Simulation summary

We ran PBEsol on a two-dimensional (2D) nanosheet of MoW<sub>2</sub>TeS<sub>3</sub>Se<sub>2</sub> and found that its heat of formation is -0.69 eV per atom. When CrVO4-type InPO<sub>4</sub> is calculated with PBEsol, the heat of formation is -2.12 eV per atom. When SnIn<sub>2</sub>Au<sub>2</sub>Sb (Amm2, No. 38) is calculated with SCAN (remark: doubtful: it includes the strain energy of another functional's geometry), the heat of formation is -0.23 eV per atom. When TiO<sub>2</sub> (Pnma, No. 62) is calculated with MACE-MPA-0+D3(BJ) (machine-learned potential) (remark: doubtful), the heat of formation is -3.15 eV per atom. Measurements on TiO2 (P42/mnm) find a formation enthalpy of -943.9 kJ/mol (298 K, CODATA review of thermochemical data).